{"compound": "cubic Laves phase LaAl₂", "method": "LDA", "electronic DOS in a window of about ±0.2 eV centered on the Fermi energy [states/eV per atom]": 0.638, "polycrystalline shear modulus in the Voigt-Reuss-Hill approximation [GPa]": 49.36, "aggregate Young's modulus Y (VRH) [GPa]": 120.7, "C11 [GPa]": 149.2, "C12 [GPa]": 34.10, "C44 [GPa]": 44.54, "measured": "C11 144 GPa"}
{"compound": "cubic perovskite PbMoO₃", "space_group": "Pm3̄m, no. 221", "system": "on the lattice of BaMoO3", "method": "PBEsol", "electronic DOS in a window of about ±0.2 eV centered on the Fermi energy [states/eV per atom]": 0.442}
{"compound": "cubic FeAl", "space_group": "Pm3̄m, no. 221", "system": "+2.4% biaxial strain in the (001) plane", "method": "r²SCAN", "electronic DOS in a window of about ±0.2 eV centered on the Fermi energy [states/eV per atom]": 1.127, "Fermi-surface average of vF [10⁵ m/s]": 3.233, "spin polarization near the Fermi level [%]": -58.15, "maximum local spin moment [μB]": 1.936, "measured": "unstrained FeAl (Pm-3m): ordered moment 0 μB (for Fe)"}
{"compound": "orthorhombic WMoGeSi₃", "space_group": "Amm2, no. 38", "system": "-0.75% uniaxial strain along [010]", "method": "optB88-vdW", "remark": "doubtful", "electronic DOS in a window of about ±0.2 eV centered on the Fermi energy [states/eV per atom]": 0.120}
{"compound": "orthorhombic ordered Sn₀.₂₅Si₀.₇₅", "space_group": "Pmma, no. 51", "system": "on the lattice of GeSi3", "method": "LDA", "electronic DOS in a window of about ±0.2 eV centered on the Fermi energy [states/eV per atom]": 0.130}
{"compound": "tetragonal PtNiGe", "space_group": "I4̄m2, no. 119", "method": "r²SCAN", "electronic DOS in a window of about ±0.2 eV centered on the Fermi energy [states/eV per atom]": 0.313, "Fermi-surface average of vF [10⁵ m/s]": 8.556}
{"compound": "Nb3Se4", "system": "sheet, on the lattice of Bi3Se4", "method": "PBEsol", "electronic DOS in a window of about ±0.2 eV centered on the Fermi energy [states/eV per atom]": 0.916}
{"compound": "rhombohedral TiIn₃O₆", "space_group": "R3, no. 146", "system": "+1.2% uniaxial strain along [11-20]", "method": "PBEsol", "electronic DOS in a window of about ±0.2 eV centered on the Fermi energy [states/eV per atom]": 0.319, "spin polarization near the Fermi level [%]": 36.51, "maximum local spin moment [μB]": 0.226, "E_strained − E_unstrained [meV per atom]": 0.931, "axial stress under uniaxial loading (tensile positive) [GPa]": 2.002}
{"compound": "tetragonal ZnPbS₂", "space_group": "P4mm, no. 99", "method": "optB88-vdW", "remark": "doubtful", "electronic DOS in a window of about ±0.2 eV centered on the Fermi energy [states/eV per atom]": 0.157}
{"compound": "monoclinic TaVMoSi₆", "space_group": "P2, no. 3", "system": "at 1.5 GPa", "method": "PW91", "electronic DOS in a window of about ±0.2 eV centered on the Fermi energy [states/eV per atom]": 0.402}
{"compound": "orthorhombic TiSnAs₂Se₂", "space_group": "Imm2, no. 44", "method": "optB88-vdW", "electronic DOS in a window of about ±0.2 eV centered on the Fermi energy [states/eV per atom]": 0.703}
{"compound": "trigonal CuIn", "space_group": "P3̄m1, no. 164", "system": "on the lattice of AuIn", "method": "TPSS", "electronic DOS in a window of about ±0.2 eV centered on the Fermi energy [states/eV per atom]": 0.413}
{"compound": "orthorhombic ZnB₄Sn", "space_group": "Pmmm, no. 47", "system": "at 8 GPa", "method": "rev-vdW-DF2", "electronic DOS in a window of about ±0.2 eV centered on the Fermi energy [states/eV per atom]": 0.222}
{"compound": "hexagonal ScFeGe", "space_group": "P6̄2m, no. 189", "system": "-1% biaxial strain in the (10-10) plane", "method": "LDA", "electronic DOS in a window of about ±0.2 eV centered on the Fermi energy [states/eV per atom]": 1.119, "spin polarization near the Fermi level [%]": -51.51, "maximum local spin moment [μB]": 1.582, "measured": "unstrained ScFeGe (hexagonal Fe2P-type, P-62m): ordered moment 0.53 μB (single crystal, for Fe, 4 K, single-crystal neutron diffraction)"}
{"compound": "tetragonal SrPd₂As₂", "space_group": "I4/mmm, no. 139", "method": "r²SCAN", "electronic DOS in a window of about ±0.2 eV centered on the Fermi energy [states/eV per atom]": 0.370}
{"compound": "zeta′-Au₅Sn", "system": "-2.25% biaxial strain in the (0001) plane, other dimensions held", "method": "PBE", "electronic DOS in a window of about ±0.2 eV centered on the Fermi energy [states/eV per atom]": 0.246, "average in-plane normal stress (+ tensile, − compressive) [GPa]": -6.888}